Formula, Space group, Case, observed, Method, Calculated energy band gap [eV]
beta-cristobalite SiO2, "I-42d, no. 122", -, "SiO2 (P3221): optical gap = 8.5 eV (the onset of absorption, not the exciton's peak, at 80 K, by optical absorption, on a single crystal)", HSE06@PBE, 7.63
C15 V2Ta, -, at a pressure of 6 GPa, "V2Ta (C-15, Fd-3m) at ambient pressure: band gap = 0 eV (a metal, no gap)", r²SCAN, 0.00
zinc-blende InP, "F-43m, no. 216", "+2% uniaxial deformation along [111], cell otherwise fixed", "unstrained InP (zincblende, F-43m): band gap = 1.42 eV (direct)", GW (G0W0@PBE), 1.01
half-Heusler AlLiSi, -, at a pressure of 10 GPa, -, HSE, 0.48
Cs3Sb, P63/mmc, -, "Cs3Sb (cubic, approximately NaTl type): band gap = 1.6 eV (p-type)", DFT-LDA, 0.00
rorisite (CaFCl), -, at a pressure of 4 GPa, -, r²SCAN0, 8.25
AlB2-type HfB2, -, -, "band gap = 0 eV (a metal, no gap)", SCAN, 0.00
Al2GaNP2, "P3m1, no. 156", (0001) in-plane biaxial strain of -0.75%, -, PBE0, 1.56
marcasite-type RuP2, -, -, "optical gap = 0.8 eV (300 K, direct)", HSEsol, 1.06
Al3Ag, "Cmmm, no. 65", -, -, GGA-PBE, 0.00
2H-SiC, "P63mc, no. 186", "(0001)-plane biaxial strain: +3%, cell clamped out of plane", "unstrained SiC (2H, P63mc): band gap = 3.2 eV", GGA-PBEsol, 2.27
MgHgS2, P-4m2, -1% biaxial strain in the (001) plane, -, HSE, 2.10
wurtzite ZnO, "P63mc, no. 186", (0001) in-plane biaxial strain of +0.8%, unstrained ZnO (P63mc): band gap = 3.37 eV (300 K), GGA-PBE, 0.82
B1 CaSe, -, -, band gap = 3.85 eV, r²SCAN, 2.46
cubic BAs, F-43m, at 12 GPa, "BAs (cubic (zinc blende), F-43m) at ambient pressure: band gap = 1.82 eV (single crystal, 300 K, UV-visible absorption)", GW (G0W0@PBE), 1.70
2H-InCuO2, "P63/mmc, no. 194", -, -, SCAN, 0.64
InNaO2, "R-3m, no. 166", -, band gap = 3.9 eV (powder), PBE0@PBE, 4.23
Ga3AlP4, "P-43m, no. 215", -, -, GW (G0W0@PBE), 2.06
2H-AlN, -, at a pressure of 5 GPa, "AlN (wurtzite, P63mc) at ambient pressure: band gap = 6.3 eV (298 K)", HSE06@PBE, 5.77
Ta3NbC4, I4/mmm, -, -, rev-vdW-DF2, 0.00
Zn2CdSe3, "I-4m2, no. 119", -, -, PBE+D4, 0.89
Nb2W, "P-3m1, no. 164", lattice fixed to that of WMo2, -, GGA-PBEsol, 0.00
AlScN2, "P-4m2, no. 115", (001) in-plane biaxial strain of -2.4%, -, PBE0, 4.23
hawleyite (CdS), -, (001) in-plane biaxial strain of +1.5%, "unstrained CdS (sphalerite, F-43m): band gap = 2.42 eV (298 K)", HSE06@PBE, 1.93